Computed values

Within DFT (r2SCAN), AlFeCo2 (No. 123) is found to have a Fermi velocity averaged over the Fermi surface of 6.102 10⁵ m/s and a largest on-site spin moment of 2.980 μB. Experiment gives CoFe0.5Al0.5 (Pm-3m) an ordered moment of 2.68 μB (film, 10 nm, for Fe, 300 K, XMCD sum rules).
Within DFT (LDA), Hf2GeSiO8 (No. 82) (remark: doubtful: it includes the strain energy of another functional's geometry) is found to have an enthalpy of formation of -3.28 eV per atom.
gamma-molybdenum monocarbide (No. 187) was studied in DFT (PBEsol), where its lowest optical phonon frequency at Γ (imaginary shown as negative) equals 546.3 cm-1.
Within DFT (r2SCAN), SnAgLu (No. 189) is found to have a mean atomic volume of 22.5 Å³ per atom.
MoRh (R-3m) (-1% biaxial strain in the (0001) plane) was studied in WC, where its electronic density of states near the Fermi level (within about 0.2 eV) equals 0.891 states/eV per atom and its Fermi velocity averaged over the Fermi surface equals 6.100 10⁵ m/s.
Within SevenNet-l3i5 (machine-learned potential), TaSi2C3 (No. 156) is found to have a Voigt–Reuss–Hill shear modulus of 76.82 GPa, a Young's modulus (Voigt–Reuss–Hill average) of 204.6 GPa, a second-order elastic constant C11 of 333.8 GPa, a second-order elastic constant C12 of 130.6 GPa, a second-order elastic constant C13 of 132.5 GPa and a second-order elastic constant C33 of 366.5 GPa.
MoWN2 (No. 58) was studied in DFT (PBEsol) (remark: doubtful: the cells may differ in a second way, such as a distortion that only some of them made, so their differences needn't come from the stated change), where its mass per unit volume equals 12.97 g/cm³ and its mean nearest-neighbour distance equals 2.161 Å.
GeSi3 (C2/m) (-0.75% uniaxial strain along [100]) was studied in Tersoff (force field), where its mean atomic volume equals 20.5 Å³ per atom.
PtHfS2Se2 (No. 10) (under +3.38% shear between [001] and [010]) was studied in PBE+D3(BJ), where its calculated band-gap energy equals 0.36 eV.
MoNi (No. 123) was studied in DFT (PBEsol) (remark: without LO-TO splitting), where its highest phonon wavenumber at q = 0 (without LO–TO splitting) equals 245 cm-1.
Within DFT (PBEsol), Mg6O5S (No. 10) (under uniaxial strain of -2.25% in the [010] direction) is found to have a CBM effective mass of 0.32 m0.
Within PET-MAD-S 1.6 (machine-learned potential), LaPtSb (P-6m2) is found to have a mean atomic volume of 25.5 Å³ per atom.
Within DFT (PBEsol), TiC2O6 (No. 5) (remark: without LO-TO splitting) is found to have a highest phonon wavenumber at q = 0 (without LO–TO splitting) of 1161 cm-1.
Within BLYP, Mg2ZnO3 (P-3m1) (remark: doubtful) is found to have a hole effective mass mh* harmonically averaged over directions of 1.764 m0.
ZrGe5N8 (R-3m) was studied in DFT (r2SCAN) (remark: doubtful: it includes the strain energy of another functional's geometry), where its enthalpy of formation equals -0.21 eV per atom.
Within LAK, InYN2 (No. 141) is found to have a CBM effective mass of 0.21 m0.